ordered GeS0.25Se0.75 in Cc, monoclinic; DFT-LDA; electron band mass: 0.26 mₑ
HfSnS3O in Cm, monoclinic, under uniaxial strain of +2.4% in the [010] direction; DFT (PBE); electron band mass: 0.39 mₑ
Ga2AlN3 in P6_3mc, hexagonal; PBEsol+D3(BJ); electron band mass: 0.22 mₑ
LiAlHf2O6 in Pmm2; DFT (PBE); electron band mass: 0.49 mₑ
B2NAs in P-6m2, hexagonal, at the lattice parameters of B2NP; rev-vdW-DF2; electron band mass: 0.08 mₑ
ordered Sn0.5Si0.5O2 in C2, monoclinic, biaxially strained by +2.4% in the (010) plane; PBE+D3(BJ); electron band mass: 0.64 mₑ
ordered In0.5Ga0.5P in Cm, monoclinic, P = 0.5 GPa; r2SCAN meta-GGA; electron band mass: 0.12 mₑ [observed: In0.5Ga0.5P (alloy, F-43m): electron mass 0.092 m_e (film, optically detected cyclotron resonance)]
In3Ga2AlAs6 in Cm, monoclinic; SCAN (remark: doubtful: the gap is so narrow that the bands may be inverted); electron band mass: 0.02 mₑ
MgCdZn2Te4 in P3m1; WC; electron band mass: 0.09 mₑ
Zr2GeO6 in P-3m1; DFT (PBE); electron band mass: 1.12 mₑ
Al6Sb5As in Pm, +3% uniaxial strain along [100], other dimensions held; DFT-LDA; electron band mass: 0.10 mₑ
Rb3Cl2I in P-6m2, hexagonal; optB88-vdW; electron band mass: 0.40 mₑ
MgSn2O5 in Cmcm, orthorhombic; LDA+U; electron band mass: 0.26 mₑ
Li16Sb2N8O in R-3, rhombohedral; DFT (PBEsol); electron band mass: 0.41 mₑ
ordered In0.25Ga0.75Te0.25Se0.75 in P3m1, trigonal, biaxially strained by -2.4% in the (0001) plane; DFT-LDA; electron band mass: 0.09 mₑ
GaAlO3 in R3c, rhombohedral, biaxially strained by -0.5% in the (0001) plane; DFT-LDA; electron band mass: 0.36 mₑ
TiSiO4 in P-3m1; DFT-LDA; electron band mass: 1.13 mₑ
ordered Na0.5Li0.5BO2 in I-4, tetragonal, under uniaxial strain of -1.2% in the [110] direction; SCAN; electron band mass: 0.64 mₑ
ZrNCl in R-3m, -1.5% biaxial strain in the (0001) plane; DFT-LDA; electron band mass: 0.82 mₑ
Cd3S2Se in P31m, trigonal; DFT (PBE); electron band mass: 0.11 mₑ
YScTa2O8 in P2, monoclinic, under uniaxial strain of -0.8% in the [010] direction; DFT (PBE) (remark: doubtful); electron band mass: 1.85 mₑ
YLuSe2F2 in R-3m, rhombohedral; r2SCAN+D3(BJ); electron band mass: 0.51 mₑ
ordered Sc0.5In0.5N in P4/mmm, tetragonal; r2SCAN meta-GGA; electron band mass: 0.13 mₑ
YAl3O6 in C2/m, monoclinic; DFT (PBE); electron band mass: 0.39 mₑ
ScCu2InO4 in C2/m, monoclinic; DFT (PBEsol); electron band mass: 0.51 mₑ
Mg4As2Se in P-6m2, hexagonal; r2SCAN meta-GGA; electron band mass: 0.16 mₑ
Sc2Ge2Te5 in P-3m1, trigonal, biaxially strained by -1% in the (11-20) plane; rev-vdW-DF2 (remark: doubtful); electron band mass: 0.44 mₑ
SnGeSi2O8 in Cmm2, -2% biaxial strain in the (001) plane; DFT (PBE); electron band mass: 0.29 mₑ
beta-NaS, P = 6 GPa; DFT (PBEsol); electron band mass: 0.54 mₑ
19H-SiC in P3m1, trigonal, under uniaxial strain of +1.5% in the [0001] direction; DFT (PBEsol); electron band mass: 0.41 mₑ [observed: unstrained SiC (α, P63mc): electron mass 0.6 m_e (averaged effective mass)]
NaLiTa2O6 in R3, -1.5% uniaxial strain along [1-100]; DFT (PBEsol); electron band mass: 0.93 mₑ
LaCuOTe in P4/nmm, tetragonal, +6.75% [110]/[001] shear strain; DFT (PBE) (remark: doubtful); electron band mass: 1.24 mₑ